Calculated properties

Q: What does optB86b-vdW give for RbCuZrSe3 in Cmcm, #63?
A: The heat of formation is -1.17 eV atom⁻¹.

Task: estimate the revPBE+D3 result for Li2SiO3 in Cmc21, #36.
Answer: calculated band-gap energy 5.51 eV

Task: estimate the BEEF-vdW result for La5Si3 in I4/mcm, #140.
Answer: spin moment of lanthanum 0.00 μ_B

Task: estimate the vdW-DF-cx result for wittichenite (BiCu3S3) (remark: it relaxed far from the starting structure).
Answer: cell volume per atom 17.7 Å^3/atom
When it is measured, the volume is 19.26 Å³/atom (diffraction).

Q: What does LAK give for ferroelectric NaNO2?
A: The heat of formation is -0.97 eV atom⁻¹.
Experiment gives NaNO2 (Imm2) a formation enthalpy of -359.4 kJ/mol, or -0.9312 eV/atom (298 K).

Q: What does PBE+U give for lacunar spinel GaV4Se8 in F-43m, #216?
A: The magnetic moment is 0.54 Bohr magnetons per atom.
As measured, GaV4Se8 (rhombohedral lacunar spinel, R3m) has a saturation moment per atom of 0.06462 μB (single crystal, in a saturating field, SQUID magnetometry).

Q: What does PBE give for TlInP2Se6 in P-1, #2 (remark: it relaxed far from the starting structure)?
A: The heat of formation is -0.29 eV atom⁻¹.

Task: estimate the LC-ωPBE result for Cs2In2(Te4O10)(TeO3)2 in P-1 (on the r2SCAN structure).
Answer: calculated band-gap energy 9.55 eV

Task: estimate the r²SCAN+D4 result for C in Fd-3m, #227.
Answer: calculated E_g^dir 5.91 eV
In experiments on it, the smallest direct gap is 7.4 eV (diamond, 300 K).

Task: estimate the rev-vdW-DF2 result for pyrite-type ZnS2.
Answer: lattice constant a 5.956 Å
When it is measured, a = 5.954 Å.

Task: estimate the HSE06 result for Bi3O4Cl in C2/c, #15.
Answer: calculated band-gap energy 3.71 eV
In experiments on Bi3O4Cl (C2/c), the optical gap is 2.79 eV (powder, indirect).

Q: What does optB86b-vdW give for LaTi2Al20 in Fd-3m, #227?
A: The magnetic moment is 0.00 Bohr magnetons per atom.

Task: estimate the BEEF-vdW result for CsErZnSe3 in Cmcm (remark: 4f levels left out).
Answer: calculated E_g^dir 2.22 eV
Measurements on CsErZnSe3 (Cmcm) find an optical gap of 2.56 eV (for the face normal to the 10.9 Å axis, at an unstated temperature, by optical absorption, on a single crystal).

Task: estimate the revPBE result for Sr2AlNbO6 in Fm-3m.
Answer: heat of formation -2.81 eV atom⁻¹

Task: estimate the PBE0 result for cubic Laves phase LaAl2.
Answer: lattice constant a 8.134 Å
Experiment gives it a = 8.149 Å (powder XRD).

Task: estimate the r2SCAN result for γ-WO3.
Answer: heat of formation -2.31 eV atom⁻¹
Measurements on it find a formation enthalpy of -201.45 kcal/mol (298 K, yellow form).

Q: What does PBE0 give for EuCd2P2 in P-3m1, #164?
A: The spin moment of europium is 6.91 μ_B.

Q: What does r²SCAN0 give for rhombohedral TiF3?
A: The lattice constant a is 5.367 Å and the unit cell dimension c is 13.727 Å.
In the lab, TiF3 (R-3c) shows a = 5.44, c = 13.61 Å (VF3 type).

Task: estimate the HSEsol result for PtS in P42/mmc.
Answer: cell volume per atom 18.2 Å^3/atom
When it is measured, the volume is 18.36 Å³/atom (diffraction).

Q: What does r²SCAN0 give for C14 Laves phase NbFe2 in P63/mmc?
A: The cell volume per atom is 14.5 Å^3/atom.

Task: estimate the BEEF-vdW, with its ensemble's spread result for LaCu2 in P6/mmm, #191.
Answer: heat of formation -0.26 eV atom⁻¹

Q: What does optB86b-vdW give for C15 GdIr2?
A: The lattice constant a is 7.562 Å.
In the lab, GdIr2 (Fd-3m) shows a = 7.55 Å (C15 Cu2Mg type).

Q: What does r2SCAN give for OsAl2 in I4/mmm?
A: The heat of formation is -0.64 eV atom⁻¹.

Q: What does rev-vdW-DF2 give for Zn3As2 in P42/nmc, #137?
A: The heat of formation is -0.13 eV atom⁻¹.
When it is measured, the formation enthalpy is -136 kJ/mol, or -0.282 eV/atom.